DFT results

crystal & system & functional & mean atomic volume [Å3/atom] & measured \\
\hline
monoclinic InGaO$_{3}$ & -1.5% uniaxial strain along [010] & PBE+D4 & 12.6 & unstrained InGaO3 (P63/mmc): volume = 11.42 Å³/atom (diffraction) \\